Computed values

InGaN2 in No. 156, (11-20) surface plane, 6.6 Å slab
functional: LDA
valence band maximum below the vacuum level: 5.75 eV

zincblende GaP, (110) surface plane, 7.8 Å slab
functional: PBE+D3
valence band maximum below the vacuum level: 5.22 eV
experimental value: ionisation energy 5.95 eV ((110) face)

Ga2AlAsSb2 in No. 44, (010) surface plane, 8.6 Å slab
functional: PBE
valence band maximum below the vacuum level: 4.68 eV

zincblende HgSe, (110) surface plane, 11.1 Å slab
functional: PBE+D3(BJ)
valence band maximum below the vacuum level: 5.33 eV
experimental value: HgSe (F-43m): ionisation energy 5.8 eV (photoelectric threshold)

thortveitite (Sc2Si2O7) in No. 12, (110) surface plane, 10.2 Å slab
functional: PBEsol
valence band maximum below the vacuum level: 7.23 eV

GaAlN2 in No. 160, (11-20) surface plane, 9.5 Å slab
functional: rSCAN
valence band maximum below the vacuum level: 5.97 eV

MgO in Fm-3m, (110) surface, 7.5 Å film
functional: PBE
valence band maximum below the vacuum level: 4.62 eV
experimental value: MgO (Fm-3m): ionisation energy 6.7 eV (MIES)

wurtzite InSb, (10-10) surface plane, 15.9 Å slab
functional: WC
valence band maximum below the vacuum level: 4.41 eV
experimental value: InSb (F-43m): ionisation energy 4.77 eV

InGaAlP3 in Cm, (010) surface, 6.0 Å film
functional: HSE06@PBE
valence band maximum below the vacuum level: 5.92 eV

beta-Ag2Te in P21/c, (001) surface, 3.8 Å film
functional: HSE06
valence band maximum below the vacuum level: 3.95 eV

BN in No. 187, freestanding sheet, 1L
functional: PBE
valence band maximum below the vacuum level: 5.82 eV

Pb4S3Se in No. 166, (10-10) surface plane, 6.1 Å slab
functional: PBEsol
valence band maximum below the vacuum level: 4.62 eV

low cristobalite (SiO2), (101) surface plane, 8.0 Å slab
functional: HSE06@PBE
valence band maximum below the vacuum level: 9.97 eV
experimental value: SiO2 (amorphous): ionisation energy 9.4 eV

BAs in No. 194, freestanding sheet, 3 monolayers
functional: LDA
valence band maximum below the vacuum level: 5.05 eV

α-HgI2, freestanding sheet, 5 monolayers
functional: PBE+D3(BJ)
valence band maximum below the vacuum level: 5.93 eV

MgCdCl4 in No. 12, freestanding sheet, 2 monolayers
functional: HSE06
valence band maximum below the vacuum level: 8.85 eV

WS2 in P63/mmc, sheet, 4 layers
functional: rev-vdW-DF2
valence band maximum below the vacuum level: 5.24 eV
experimental value: WS2 (R3m): ionisation energy 5.74 eV (film, 1 layer)

InS in No. 194, freestanding sheet, 2 monolayers
functional: PBEsol
valence band maximum below the vacuum level: 6.13 eV

PbCrO4 in P21/c, (001) surface, 3.5 Å film
functional: AM05
remark: doubtful
valence band maximum below the vacuum level: 7.18 eV

orthorhombic LiGaS2, (010) surface plane, 3.9 Å slab
functional: PBE0@PBE
valence band maximum below the vacuum level: 7.71 eV

WMo2S6 in No. 8, freestanding sheet, 2 monolayers
functional: r2SCAN+D3(BJ)
remark: doubtful
valence band maximum below the vacuum level: 5.57 eV

rutile ZnF2 in P42/mnm, (001) surface, 4.7 Å film
functional: HSE06@PBE
valence band maximum below the vacuum level: 9.70 eV

KAuS in Cmcm, (100) surface, 15.7 Å film
functional: r2SCAN+D4
valence band maximum below the vacuum level: 4.51 eV

MoSeTe in No. 164, freestanding sheet, 2 monolayers
functional: rSCAN
valence band maximum below the vacuum level: 5.70 eV